First-principles data

CdZn3S4 (P3m1) by GGA-PBE => static relative permittivity 10
monoclinic SnPtCo2O4 (C2/m), +0.8% (001) biaxial strain by GGA-PBEsol => average DOS within approximately ±0.2 eV of the Fermi level 0.263 states/eV per atom, average of the two in-plane principal stresses (tension taken as positive) 2.882 GPa
trigonal SnZnO2 (P3m1) by GGA-PBEsol => lowest optical-branch frequency at the BZ center (negative for an imaginary mode) 50.65 1/cm
tetragonal CoNiCu (I4mm), -2% (100) biaxial strain by GGA-PBEsol (remark: doubtful) => strain energy per atom 11.16 meV atom⁻¹
tetragonal LaYTi2O6 (P4/mmm), at 6 GPa by GGA-PBEsol => length of lattice vector a 5.433 Å, lattice parameter c 3.831 Å, mass per unit volume 6.160 g/cm3, average nearest-neighbor distance ⟨d_NN⟩ 2.075 Å, shortest center-to-vertex distance in the O coordination polyhedron 1.915 Å, largest O–ligand distance in the first coordination shell 1.921 Å
R8 Ge (R-3), +2% (0001) biaxial strain by GGA-PBE => strain perpendicular to the (0001) plane -1.173 %
TaVSe5 (I4mm), at 1.5 GPa by GGA-PBEsol => length of lattice vector a 6.570 Å, lattice parameter c 11.37 Å, mass per unit volume 4.243 g/cm3, average nearest-neighbor distance ⟨d_NN⟩ 2.311 Å, shortest center-to-vertex distance in the Ta coordination polyhedron 2.338 Å, largest Ta–ligand distance in the first coordination shell 2.439 Å
trigonal LaAl2Ge2 (P-3m1) by GGA-PBE (remark: without LO-TO splitting) => highest phonon wavenumber at q = 0 (without LO–TO splitting) 277 1/cm
Ni4Pt2Si3 (Amm2), +0.5% uniaxial strain along [010] by GGA-PBE => V/N 13 Å³ per atom
rhombohedral BaHgF4 (R-3m) by rev-vdW-DF2 => average electron effective mass 0.57 mₑ
monoclinic ordered Hf0.5Ti0.5S2 (Pc) by GGA-PBE => average electron effective mass 0.87 mₑ
Hf4CrN5 (I4/m) by LAK => average DOS within approximately ±0.2 eV of the Fermi level 0.303 states/eV per atom, spin polarization near E_F 17.19 %, largest on-site spin moment 2.997 Bohr magnetons
tetragonal ordered Ge0.5Si0.5O2 (P-421m), +1% uniaxial deformation along [001] by HSE06@PBE => calculated energy band gap 4.8 eV
tetragonal W2Mo (I4/mmm) by GGA-PBE => average DOS within approximately ±0.2 eV of the Fermi level 0.514 states/eV per atom, average Fermi velocity 7.286 10⁵ m/s
orthorhombic RhIrO4 (Cmmm), at 16 GPa by GGA-PBEsol => largest Ir–ligand distance in the first coordination shell 1.946 Å, change in cell volume -5.049 %
CaF2-type CoSi2, -3% (001) biaxial strain by r²SCAN => mass per unit volume 5.205 g/cm3, average nearest-neighbor distance ⟨d_NN⟩ 2.287 Å, shortest center-to-vertex distance in the Co coordination polyhedron 2.287 Å, largest Co–ligand distance in the first coordination shell 2.287 Å, strain perpendicular to the (001) plane 4.082 % [experiment: unstrained CoSi2 (cubic, Fm-3m): density = 4.95 g/cm³]
Ta2NbSi6 (C222), +2% biaxial strain in the (001) plane by GGA-PBEsol => largest Nb–ligand distance in the first coordination shell 2.872 Å, strain perpendicular to the (001) plane -0.654 %
orthorhombic LaInO3, -1% (001) biaxial strain by PBE0@PBE => calculated energy band gap 4.8 eV
AlB2-type HoB2, (0001) biaxial strain, ε_∥ = +2%, ε_⊥ = 0 by r²SCAN (remark: doubtful) => average DOS within approximately ±0.2 eV of the Fermi level 0.307 states/eV per atom, spin polarization near E_F -7.53 %
antiperovskite YPd3B by DFT-LDA => calculated energy band gap 0.0 eV
HfW2TiO8 (Pmmm), -1.6% biaxial strain in the (010) plane by r²SCAN => largest O–ligand distance in the first coordination shell 2.030 Å, strain perpendicular to the (010) plane 0.686 %
cubic BaSnO3 (Pm-3m), fixed BaPbO3 cell by MACE-MPA-0 (machine-learned potential) => Voigt–Reuss–Hill shear modulus 58.54 GPa, polycrystalline Young's modulus (Hill) 134.6 GPa, elastic stiffness c11 127.2 GPa, elastic stiffness c12 32.58 GPa, elastic stiffness c44 67.52 GPa, isotropic Poisson ratio (VRH) 0.150 [experiment: unstrained BaSnO3 (Pm-3m): Young's modulus = 244 GPa (powder, ultrasonic pulse-echo), Poisson's ratio = 0.22 (ceramic, 298 K, 95% dense, derived from measured E and G); unstrained BaSnO3 (cubic, Pm-3m): shear modulus = 99.9 GPa (ceramic)]
monoclinic RuCo2NiSi8 (C2/m), at 9 GPa by GGA-PBE => V/N 13 Å³ per atom
In3Ga4AlSe8 (P3m1) by PBE+D3(BJ) => length of lattice vector a 3.858 Å, lattice parameter c 32.51 Å, mass per unit volume 5.080 g/cm3, average nearest-neighbor distance ⟨d_NN⟩ 2.538 Å, shortest center-to-vertex distance in the Al coordination polyhedron 2.484 Å, largest Al–ligand distance in the first coordination shell 2.486 Å
hexagonal Sc2GaAlO6 (P-6m2), -0.75% uniaxial deformation along [1-100] by DFT-LDA => calculated min. direct gap 3.293 eV
orthorhombic CaCdZn (Ima2), -3% (001) biaxial strain by GGA-PBE => largest Cd–ligand distance in the first coordination shell 3.497 Å, strain perpendicular to the (001) plane 2.223 %
orthorhombic TaTi2CoSi4 (Pmmm) by PET-OMat-S (machine-learned potential) => formation energy -0.4 eV/atom
trigonal Cd2HgS2Se (P3m1) by PBE+D3(BJ) => Voigt–Reuss–Hill shear modulus 14.34 GPa, polycrystalline Young's modulus (Hill) 39.48 GPa, elastic stiffness c11 78.44 GPa, elastic stiffness c12 43.66 GPa, elastic stiffness c13 38.44 GPa
BeF2 (P6222) by PBEsol+D3 (remark: doubtful) => orientationally averaged effective hole mass (harmonic average) 5.044 mₑ
monoclinic AgCu4 (C2/m), +2% (100) biaxial strain by r²SCAN => V/N 13 Å³ per atom
Cr3TaCN3 (P3m1), -1.6% uniaxial strain along [0001] by PET-MAD-S 1.6 (machine-learned potential) => strain energy per atom 4.339 meV atom⁻¹, longitudinal stress in uniaxial tension (+) or compression (−) -9.873 GPa
hexagonal Pb2Ag2CTe (P-6m2) by PET-OMat-S (machine-learned potential) => formation energy 0.7 eV/atom